First-principles data

When Si6BAs (space group R3m) is calculated with a learned potential, on a structure that the potential relaxed and DFT didn't, the V_MLIP (MLIP-relaxed geometry, not DFT-relaxed) is 18.10 Å³/atom, the ΔEf with both energy and relaxation from an ML potential instead of DFT is 0.023 eV per atom and the MLIP energy above competing phases (MLIP-relaxed structure, no DFT relaxation) is 74 meV per atom.

We ran r2SCAN on Rb4K2O (space group I4/mmm) and found that its calculated energy gap is 0.0 eV.

We ran r2SCAN on NiCo3O7 (space group P-1) and found that its E_form is -1.1 eV per atom.

We ran r2SCAN+rVV10 on Ba2ZnTaO6 (space group Fm-3m) and found that its transport spin polarisation Pt (negative for minority spin) is -98 %, its rms group velocity of electrons at the Fermi energy is 2.40 10⁵ m/s, its lowest plasma frequency ωp along any direction is 2.35 eV, its ρλ product is 25.6 10⁻¹⁶ Ω m², its ρλ along the best axis is 25.6 10⁻¹⁶ Ω m² and its ρλ along the worst axis is 25.6 10⁻¹⁶ Ω m².

When oP10-iron tetraboride is calculated with r2SCAN, with independent particles, the 365 nm k value of the film is 1.77 and the index of refraction of the film at 365 nm is 3.30.

We ran Boltzmann equation in the hybrid HSE06 on Cu2CdPtO4 (space group Cmmm) (temperature: 300) and found that its mean relative phonon linewidth at 300 K (HSE06) is 1.0 % and its HSE06 BTE fraction of phonon thermal conductivity arising from intermode tunneling at 300 K is 0.81 %.

We ran r2SCAN on the (10-14) surface plane of SrTaN2 (space group R-3m) and found that its surface energy σ is 0.8 J/m^2.

When the (2-1-13) surface plane of BaSn7S8 (space group R3) is calculated with r2SCAN+rVV10, the surface energy σ is 0.4 J/m^2.

We ran r2SCAN on Li2Al2Ta2O9 (space group P-3c1) and found that its cell volume per atom is 10 Å³/atom.

When As2S3 (P21/c) is measured, the volume is 23.14 Å³/atom (diffraction). When orpiment (As2S3) (space group P21/c) is calculated with r2SCAN+rVV10, the cell volume per atom is 24 Å³/atom.

When HgHfV2O8 (space group P21/c) (temperature: 300) is calculated with Boltzmann equation in PET-MAD, on a structure that the potential relaxed and DFT didn't, the relative coherence contribution to the lattice thermal conductivity at 300 K (BTE, machine-learned potential) is 31.45 %, the four-phonon scattering fraction for heat-carrying phonons at 300 K (BTE, MLIP) is 3.5 %, the MFP below which phonons contribute 50% of κ_lat at 300 K (ML potential, BTE) is 14.1 nm, the a-axis lattice thermal conductivity at 300 K (BTE, machine-learned potential) is 2.12 W m⁻¹ K⁻¹, the lattice contribution to the thermal conductivity along b at 300 K (Boltzmann transport, ML interatomic potential) is 2.22 W m⁻¹ K⁻¹ and the c-axis lattice thermal conductivity at 300 K from the Boltzmann transport equation with a machine-learned potential is 2.32 W m⁻¹ K⁻¹.

We ran r2SCAN on Rh2Ir (space group Immm) and found that its bulk modulus B is 316 GPa.

We ran r2SCAN on Zr2TiCu3 (space group P63/mmc) and found that its E_form is -0.1 eV per atom.

We ran HSE06 on KAl2GeAs (space group Pnma) and found that its calculated energy gap is 0.4 eV.

In the lab, Al2Si2O7 (metakaolinite) shows a formation enthalpy of -3341 kJ/mol (298 K). We ran r2SCAN on Al2Si2O7 (space group C2/m) and found that its E_form is -3.1 eV per atom.

We ran r2SCAN on Au4InGa3O8 (space group P63/mmc) (temperature: 300, grain: 50) and found that its lattice thermal conductivity κL in the c direction at 300 K from the phonon BTE with the r2SCAN functional is 15.27 W m⁻¹ K⁻¹ and its ratio of polycrystalline to single-crystal lattice thermal conductivity for 50 nm grains at 300 K in r2SCAN is 43 %.

We ran r2SCANh on CdGa12P12S (space group R3) and found that its calculated Eg (with SOC) is 2.36 eV, its mass density is 4.21 g/cc and its decomposition energy ΔEd (compound minus competing phases) is 31 meV per atom.

When YSi3O (space group P-3m1) is calculated with r2SCAN, the bulk modulus B is 101 GPa.

We ran Boltzmann transport at a constant relaxation time (r2SCAN's bands fitted to HSE06's, with spin-orbit coupling) on InSbSi2Te6 (space group R3) (temperature: 600, bands: hse06, doping: 19) and found that its thermoelectric power from the band structure alone for 10¹⁹ electrons/cm³ at 600 K is -394 μV K⁻¹, its electron inertial (conductivity) effective mass at 600 K for n = 10¹⁹ cm⁻³ is 0.41 m0, its electron Fermi-surface complexity factor (carrier density 10¹⁹ cm⁻³, T = 600 K) is 4.2, its maximum n-type power factor at 600 K (τ = 10 fs) is 28.6 μW/(cm K²), its n-type PF_max (best axis, 600 K, τ = 10 fs) is 41.1 μW/(cm K²) and its n-type PF_best/PF_worst at 600 K and the optimal doping for the best axis is 10.9.

When Li4MoO5 (space group P-1) is calculated with HSE06 (remark: with a line 89% as strong at 254 cm⁻¹), the wavenumber of the most intense infrared band (HSE06) is 615 cm-1.

When MgZnSc3SbS8 (space group P21/m) is calculated with G0W0@r2SCAN, with spin-orbit coupling where it matters, at 300 K, the hole DOS effective mass (G0W0) is 3.95 m0.

We ran r2SCAN on the (1 3 1) surface plane of TaMo (space group Cmmm) and found that its work function Φ is 4.7 eV.

In experiments on SnTe (Fm-3m), the cohesive energy is 568 kJ/mol (heats of formation). In experiments on SnTe (NaCl structure, Fm-3m), the density is 6.51 g/cm³. We ran r2SCAN+rVV10 on SnTe (tin monotelluride) (space group P63mc) and found that its mass density is 6.24 g/cc, its decomposition energy ΔEd (compound minus competing phases) is 29 meV per atom and its atomization energy per atom is 3.24 eV per atom.

We ran r2SCAN on the (11-22) surface plane of Mn3N (space group P6322) and found that its work function Φ is 3.7 eV.